{"formula": "Li6NBr3", "sg": "Fm-3m", "xc": "HSE06@PBE", "calculated minimum vertical band gap [eV]": 3.426}
{"formula": "Cu₂Li₂MoS₄", "sg": "I4̄2m, no. 121", "xc": "PET-OMat-S (machine-learned potential)", "remark": "without LO-TO splitting", "highest-frequency Γ mode without LO–TO splitting [cm^-1]": 480}
{"formula": "LiYNCl", "sg": "R3m", "xc": "PBE+D3(BJ)", "remark": "without LO-TO splitting", "highest-frequency Γ mode without LO–TO splitting [cm^-1]": 459}
{"formula": "OZn", "xc": "PET-MAD-S 1.6 (machine-learned potential)", "volume [Å^3/atom]": 11.8, "experiment": "volume 11.90 Å³/atom (298 K, diffraction)"}
{"formula": "CrGeTe₃", "case": "atomically thin sheet, biaxial in-plane strain ε = +3.2%", "xc": "DFT (PBE)", "largest on-site spin moment [μ_B]": 3.515}
{"formula": "Mg7La", "sg": "P4/mmm", "case": "-2% biaxial strain in the (001) plane", "xc": "SevenNet-l3i5 (machine-learned potential)", "volume [Å^3/atom]": 25.4}
{"formula": "hexagonal ILiO₃", "case": "biaxially strained by +1% in the (0001) plane", "xc": "DFT (PBE)", "static dielectric constant ε0": 8.2, "experiment": "unstrained ILiO3 (P63): static permittivity 6.6 (for longitudinal-wave transducer element)"}
{"formula": "B2 TiCo", "sg": "Pm-3m", "xc": "DFT (PBEsol)", "volume [Å^3/atom]": 12.7}
{"formula": "w-BN", "sg": "P63mc", "case": "-1% biaxial strain in the (11-20) plane", "xc": "DFT (PBEsol)", "remark": "without LO-TO splitting", "highest-frequency Γ mode without LO–TO splitting [cm^-1]": 1131, "experiment": "unstrained BN (hexagonal, AA' stacking, P63/mmc): highest zone-centre phonon 1367 cm⁻¹ (infrared spectroscopy)"}
{"formula": "PbSi₁₁", "sg": "Cm, no. 8", "xc": "PET-MAD-S 1.6 (machine-learned potential)", "lowest ω_opt(Γ) (< 0 if imaginary) [cm^-1]": 59.27}
{"formula": "Ge₆PbSn", "sg": "P3m1, no. 156", "xc": "DFT-LDA", "volume [Å^3/atom]": 25.5}
{"formula": "SiSn", "sg": "Pmma, no. 51", "xc": "LAK", "calculated energy gap [eV]": 0.00}
{"formula": "Cu₄Ga₃InO₈", "sg": "P3̄m1, no. 164", "xc": "DFT (PBE)", "volume [Å^3/atom]": 12.0}
{"formula": "Ge₅Si", "sg": "P2₁, no. 4", "xc": "DFT (PBEsol)", "volume [Å^3/atom]": 19.9}
{"formula": "B2 AlCo", "case": "under 6 GPa", "xc": "r2SCAN meta-GGA", "volume [Å^3/atom]": 11.0}
{"formula": "AgO₃S", "sg": "P2₁/m, no. 11", "xc": "PBE+D3(BJ)", "ΔEf [eV atom⁻¹]": -0.55}
{"formula": "Al₆Co₂RhRu₃", "sg": "Cmmm, no. 65", "case": "biaxially strained by -0.8% in the (001) plane", "xc": "r2SCAN meta-GGA", "a-axis length [Å]": 5.796, "b-axis lattice constant [Å]": 17.37, "unit-cell edge length c [Å]": 2.980, "mass density [g/cm^3]": 7.591, "mean NN distance [Å]": 2.514, "minimum first-shell distance around Co [Å]": 2.496}
{"formula": "BN₂Na₃", "sg": "P2₁/c, no. 14", "case": "biaxially strained by -1.6% in the (100) plane", "xc": "DFT (PBEsol)", "volume [Å^3/atom]": 13.4, "experiment": "unstrained BN2Na3 (P21/c): volume 13.87 Å³/atom (diffraction)"}
{"formula": "Ga2AlAs3", "sg": "Imm2", "case": "+0.75% biaxial strain in the (001) plane", "xc": "HSE06@PBE", "calculated energy gap [eV]": 1.57}
{"formula": "Ga₂InP₃", "sg": "Imm2, no. 44", "xc": "DFT (PBEsol)", "longest Ga bond length in the first coordination shell [Å]": 2.375}
{"formula": "GeTe", "case": "sheet", "xc": "WC", "hole eff. mass (directional harmonic avg.) [mₑ]": 0.148}
{"formula": "MgSe₂Zn", "sg": "R3m, no. 160", "xc": "DFT (PBEsol)", "remark": "without LO-TO splitting", "highest-frequency Γ mode without LO–TO splitting [cm^-1]": 294}
{"formula": "Ge₄PbSi₄Sn₃", "sg": "Cm, no. 8", "case": "+1% [010] uniaxial strain, lateral dimensions fixed", "xc": "DFT (PBEsol)", "average DOS within approximately ±0.4 eV of the Fermi level [states/eV per atom]": 0.068, "energy relative to the unstrained structure [meV/atom]": 0.820, "stress along the uniaxial loading direction (positive for tension) [GPa]": 1.127}
{"formula": "Co₃Cs₂F₉K", "sg": "P6₃/mmc, no. 194", "xc": "PBE+U", "largest on-site spin moment [μ_B]": 2.820}